{"compound": "L12 HfAl3", "space_group": "Pm-3m", "method": "PBE", "formation enthalpy [eV per atom]": -0.4, "observed": "HfAl3 (I4/mmm): formation enthalpy = -148 kJ/mol (give or take 0.021, at 300 K, by direct drop calorimetry)"}
{"compound": "rhombohedral InScAl₂N₄", "space_group": "R3̄m", "method": "r2SCAN", "remark": "doubtful: it includes the strain energy of another functional's geometry", "formation enthalpy [eV per atom]": -1.2}
{"compound": "tetragonal CaNiBN", "space_group": "P4/nmm", "method": "MACE-MPA-0 (machine-learned potential)", "formation enthalpy [eV per atom]": -0.9}
{"compound": "tetragonal ScGaAl₂N₄", "space_group": "P4mm", "method": "PBE", "formation enthalpy [eV per atom]": -1.0}
{"compound": "trigonal BV₂", "space_group": "P3̄m1", "method": "LDA", "formation enthalpy [eV per atom]": -0.2}
{"compound": "cubic CsK₃F₄", "space_group": "Pm3̄m", "method": "r2SCAN", "remark": "doubtful: it includes the strain energy of another functional's geometry", "formation enthalpy [eV per atom]": -2.8}
{"compound": "tetragonal PdSiGe", "space_group": "I4̄m2", "method": "PBE", "formation enthalpy [eV per atom]": 0.1}
{"compound": "Ta2RuAl5", "space_group": "P4/mmm", "method": "LAK", "remark": "doubtful: it includes the strain energy of another functional's geometry", "formation enthalpy [eV per atom]": -0.3}
{"compound": "hexagonal BaScGeH", "space_group": "P6̄m2", "method": "PBEsol", "formation enthalpy [eV per atom]": -0.6}
{"compound": "cubic Li₄HCl₃", "space_group": "Pm3̄m", "method": "PET-OMAD-S (machine-learned potential)", "formation enthalpy [eV per atom]": -1.4}
{"compound": "cubic Zr₃ScN₄", "space_group": "Pm3̄m", "method": "PBEsol", "formation enthalpy [eV per atom]": -2.0}
{"compound": "trigonal HfTi₃Al₂C₂", "space_group": "P3m1", "method": "PBEsol", "formation enthalpy [eV per atom]": -0.7}
{"compound": "L12 ScAl3", "space_group": "Pm-3m", "method": "PBE", "formation enthalpy [eV per atom]": -0.5, "observed": "formation enthalpy = -174 kJ/mol (L12 ordered cubic, 300 K)"}
{"compound": "Heusler ScPd2Al", "space_group": "Fm-3m", "method": "LDA", "formation enthalpy [eV per atom]": -1.0}
{"compound": "tetragonal MoZrTiN₃", "space_group": "I4mm", "method": "SevenNet-0 (machine-learned potential)", "formation enthalpy [eV per atom]": -1.2}
{"compound": "cubic Hf₃TiC₄", "space_group": "Pm3̄m", "method": "r2SCAN", "remark": "doubtful: it includes the strain energy of another functional's geometry", "formation enthalpy [eV per atom]": -1.1}
{"compound": "rhombohedral ZrSc₂B₆", "space_group": "R3̄m", "method": "PET-OMAD-S (machine-learned potential)", "formation enthalpy [eV per atom]": -1.0}
{"compound": "monoclinic Mg₄Te₃Se", "space_group": "Cm", "method": "PET-OMAD-S (machine-learned potential)", "formation enthalpy [eV per atom]": -0.9}
{"compound": "cubic ZrHf₃N₄", "space_group": "Pm3̄m", "method": "PW91", "formation enthalpy [eV per atom]": -1.8}
{"compound": "RhPtNiAl3", "space_group": "P4mm", "method": "r2SCAN", "formation enthalpy [eV per atom]": -0.9}
{"compound": "tetragonal Sc₂BC₂", "space_group": "I4/mmm", "method": "r²SCAN+rVV10", "formation enthalpy [eV per atom]": -0.8}
{"compound": "hexagonal VAs", "space_group": "P6₃/mmc", "method": "PBEsol", "formation enthalpy [eV per atom]": -0.5}
{"compound": "trigonal TiMoC", "space_group": "P3m1", "method": "RPBE", "remark": "doubtful: it includes the strain energy of another functional's geometry", "formation enthalpy [eV per atom]": -0.5}
{"compound": "NbTaW2", "space_group": "P4/mmm", "method": "PET-OMAD-S (machine-learned potential)", "formation enthalpy [eV per atom]": 0.0}
{"compound": "orthorhombic SnHfO₄", "space_group": "Cmmm", "method": "PBE", "formation enthalpy [eV per atom]": -2.5}
{"compound": "rock-salt CdS", "method": "PBE", "formation enthalpy [eV per atom]": -0.5, "observed": "CdS (α (hexagonal), P63mc): formation enthalpy = -162 kJ/mol (298 K)"}
{"compound": "LiGa2Ge", "space_group": "Fm-3m", "method": "PBE", "formation enthalpy [eV per atom]": -0.1}
{"compound": "NbFeAs", "space_group": "F-43m", "method": "PBEsol", "formation enthalpy [eV per atom]": -0.6}
{"compound": "trigonal SrCd₂Si₂", "space_group": "P3̄m1", "method": "r2SCAN", "formation enthalpy [eV per atom]": 0.0}
{"compound": "cubic Cr₃Ga", "space_group": "Pm3̄n", "method": "PBEsol", "formation enthalpy [eV per atom]": -0.1, "observed": "formation enthalpy = -47.1 kJ/mol (give or take 0.019, by high-temperature direct synthesis calorimetry)"}
{"compound": "Ti2CuIn", "space_group": "I4/mmm", "method": "PBE", "remark": "doubtful: it includes the strain energy of another functional's geometry", "formation enthalpy [eV per atom]": -0.1}
{"compound": "tetragonal TiNbCN", "space_group": "P4/mmm", "method": "PBEsol", "formation enthalpy [eV per atom]": -1.2}